Li2CrO4 (R-3): calculated and measured properties

Lattice constant a. Calculations give 13.99 Å with hybrid DFT (HSE06). In the lab it is 14.005 Å (diffraction).

Volume. Calculations give 12.45 Å³/atom with r²SCAN+U and 12.45 Å³/atom with DFT (r2SCAN). Measurements give 12.68 Å³/atom (diffraction).

Lattice constant c. Calculations give 9.334 Å with hybrid DFT (HSE06). In the lab it is 9.405 Å (phenacite structure, X-ray diffraction).

Density. Calculations give 2.47 g/cm³ with r²SCAN+U and 2.47 g/cm³ with DFT (r2SCAN). In the lab it is 2.426 g/cm³ (phenacite structure).

Formation energy. Calculations give -2.142 eV/atom with DFT (r2SCAN) and -2.08 eV/atom with r²SCAN+U. Measurements give -331.9 kcal/mol, or -2.056 eV/atom (formation enthalpy, 298 K).